Calculated properties

[SCAN] RuAgF₆ (R-3), -2.4% uniaxial strain parallel to [0001] (remark: doubtful: the run may have ended in a false, metastable or unconverged electronic or spin state): net moment = 0.06 μB per atom
[r2SCAN meta-GGA] Mn₃Zn₁₁ (Immm): net moment = 0.76 μB per atom
[DFT (PBEsol)] ScMnO3 (P21/c) (remark: not the ground state): net moment = 0.80 μB per atom
[optPBE-vdW] ordered TiW₀.₅Mo₀.₅Co₄ (P3m1): net moment = 0.49 μB per atom
[DFT (PBEsol)] NbCo₂ (P6₃/mmc), -4.5% biaxial strain parallel to (10-10): net moment = 0.29 μB per atom
[BEEF-vdW] Mn₂IrNi₃Ga₂ (P-4m2): net moment = 1.04 μB per atom
[r²SCAN+rVV10] TiCr₂S₆ (C2/m), +1.5% uniaxial strain parallel to [010]: net moment = 0.50 μB per atom
[rev-vdW-DF2] TaMn2S6 (C2/m), spins ferromagnetic: net moment = 0.58 μB per atom
[HSE12s] VNi₂Te₆ (C2/m), 1.5 GPa: net moment = 0.24 μB per atom
[DFT (PBEsol)] Ti₃Co₃RuAl (C222₁), [100], [010] shear strain component = +6.75%: net moment = 0.19 μB per atom
[DFT (PBEsol)] Ir3Co4Ag (Cm): net moment = 0.89 μB per atom
[DFT-LDA] UMn2Ge2 (I4/mmm): net moment = 0.96 μB per atom [measured: net moment 1.2 μB/atom (roughly, at a low temperature, by pulsed-field magnetisation, on a single crystal)]
[HSE06 hybrid DFT] Li₂ScMnSe₄ (P2/m): net moment = 0.50 μB per atom
[r2SCAN meta-GGA] Fe3Ni (R-3m): net moment = 2.25 μB per atom
[DFT (PBEsol)] NiAg₄Cu₃ (C2/m), keeping the Ag₄PtCu₃ lattice: net moment = 0.00 μB per atom
[vdW-DF-C09] MnCo₂Ni₅ (Cmmm): net moment = 1.11 μB per atom